Within r²SCAN+U, Cd2MnPuO6 (R-3, No. 148) is found to have a volume per atom of 12.6 Å³/atom.
Sr2LaRh9 (R-3m, No. 166) was studied in r2SCAN, where its volume per atom equals 18.2 Å³/atom.
La4Ir3Ga16 (P4/mmm, No. 123) was studied in r2SCAN, where its volume per atom equals 19.5 Å³/atom.
Within r2SCAN, BaEr2Si3O10 (P21/m, No. 11) is found to have a volume per atom of 13.3 Å³/atom. Measurements on it find a volume of 13.44 Å³/atom (diffraction).
Ba3CaGa3 (P63/mmc, No. 194) was studied in r2SCAN, where its volume per atom equals 33.8 Å³/atom.
Within r2SCAN, Y4ScAg5 (P4/mmm, No. 123) is found to have a volume per atom of 23.0 Å³/atom.
Nb4GeC2S (P-6m2) was studied in r2SCAN, where its volume per atom equals 14.1 Å³/atom.
NaLiCeF6 (P-31c, No. 163) was studied in r2SCAN, where its volume per atom equals 13.9 Å³/atom.